First-principles data

- Mg5SeTe4 in I-4m2: HSE06 calculated smallest direct gap 3.080 eV
- ordered W0.5Mo0.5S2 in P-6m2, -3% uniaxial strain along [11-20], other dimensions held: r2SCAN+D3(BJ) calculated smallest direct gap 1.765 eV; vs measured: unstrained W0.5Mo0.5S2 (alloy, 2H, P63/mmc): smallest direct gap = 1.94 eV (80 K, reflectance spectroscopy)